PBE gives Zr8CN7 (C2/m) a lowest optical phonon at the zone centre (negative if imaginary) of 121.6 cm⁻¹.
vdW-DF-cx predicts that white tin (Sn) has a volume of 27.9 Å³ per atom. Experimentally, it has a volume of 27.05 Å³/atom (diffraction).
MACE-MPA-0 (machine-learned potential) predicts that RbScRu2O6 (I-42m) has a volume of 12.0 Å³ per atom.
PET-MAD-S 1.6 (machine-learned potential) gives Sn3SSe2 (Immm) (remark: without LO-TO splitting) a top optical phonon of 162 cm⁻¹.
PET-MAD-S 1.6 (machine-learned potential) gives La2Ag3Pd3Al4 (Amm2) (biaxial ε∥ = -2.4%, (100) plane) an energy relative to the unstrained cell of 11.43 meV/atom and a mean in-plane stress, positive in tension of -4.105 GPa.
PBE+D4 gives LuGaO3 (Cm) (remark: without LO-TO splitting) a top optical phonon of 735 cm⁻¹.
PBE gives Cs2AuAsI6 (Fm-3m) a volume of 41.7 Å³ per atom.
PBE+D4 predicts that CuAlCl4 (P2/m) (+2.4% uniaxial strain along [100]) has a volume of 21.2 Å³ per atom. As measured, unstrained CuAlCl4 (Pna21) has a volume of 25.06 Å³/atom (293 K, diffraction).
PBEsol predicts that BaSrHf2O6 (P4/mmm) (biaxial ε∥ = -1.5%, (110) plane) has a mean electron mass of 0.45 electron masses.
PBEsol predicts that Ga6AlP2As5 (R3m) (+2% uniaxial strain along [0001]) has a volume of 22.2 Å³ per atom.
PBE+D3(BJ) predicts that cubic BP has a Poisson's ratio (Hill average) of 0.127, a Vickers hardness (empirical estimate) of 25.55 GPa, a longitudinal speed of sound in a polycrystal of 11.42 km/s, a transverse speed of sound in a polycrystal of 7.467 km/s and an elastic Debye temperature of 1081 K. When BP (F-43m) is measured, the Poisson's ratio is 0.19, the microindentation hardness is 37 GPa (sphalerite (L.T.)) and the Debye temperature is 982 K.
PBEsol predicts that B2NP (P3m1) has a shear modulus (Hill average) of 192.6 GPa, a Young's modulus (Hill average) of 449.2 GPa, an elastic constant C11 of 468.7 GPa, an elastic constant C12 of 93.30 GPa, an elastic constant C13 of 61.43 GPa and an elastic constant C33 of 664.0 GPa.
PBEsol gives NiIn2SnO6 (P-6m2) an energy of formation of -1.38 eV per atom.
GFN1-xTB (tight binding) predicts that GeSi5 (I-4m2) (biaxial ε∥ = -0.75%, (001) plane) (remark: without LO-TO splitting) has a top optical phonon of 446 cm⁻¹.
r2SCAN predicts that ordered W0.5Mo0.5O3 (P2_1) has a hole mass (harmonic mean over directions) of 1.650 m_e.
PW91 predicts that ScH2F (P4/mmm) has a volume of 15.3 Å³ per atom.
PBEsol gives α-cristobalite SiO2 (biaxial ε∥ = -0.75%, (001) plane) a static permittivity of 4.0. In experiments on unstrained SiO2 (cristobalite, P41212), the static permittivity is 3.81 (ceramic, microwave frequency).
PBEsol gives Ti3Mn3InBi (Amm2) (remark: doubtful) an energy of formation of 0.06 eV per atom.
EAM (force field) gives Co5Pd2 (C2/m) (biaxial ε∥ = -1.5%, (100) plane) an energy relative to the unstrained cell of 4.635 meV/atom and a mean in-plane stress, positive in tension of -4.021 GPa.
LDA gives NbCo2 (P6_422) (at p = 4.5 GPa) a net moment of 0.07 μB per atom.
PBE gives Ba3ZnP2S (P4/mmm) a hole mass (harmonic mean over directions) of 0.362 m_e, an elastic constant C11 of 63.53 GPa, an elastic constant C12 of 26.64 GPa, an elastic constant C13 of 11.11 GPa and an elastic constant C33 of 86.80 GPa.
revPBE gives ErS (Fm-3m) (remark: not the ground state) a net moment of 1.19 μB per atom.
PBEsol predicts that YSc2In2N5 (R-3m) (-1% [1-100] uniaxial strain) has a mean transverse strain of 0.249 %.
WC gives ordered Ge0.5Si2.5N4 (R-3m) (remark: doubtful: it includes the strain energy of another functional's geometry) an energy of formation of -0.93 eV per atom.